Benchmark for TmTl (Pm-3m)

### Volume
| source | value | notes |
|---|---|---|
| r2SCAN meta-GGA | 25.85 Å³/atom | calculated |
| GGA-PBE | 26.61 Å³/atom | calculated |
| lab | 28.05 Å³/atom | diffraction |
| lab | 25.55 Å³/atom | diffraction |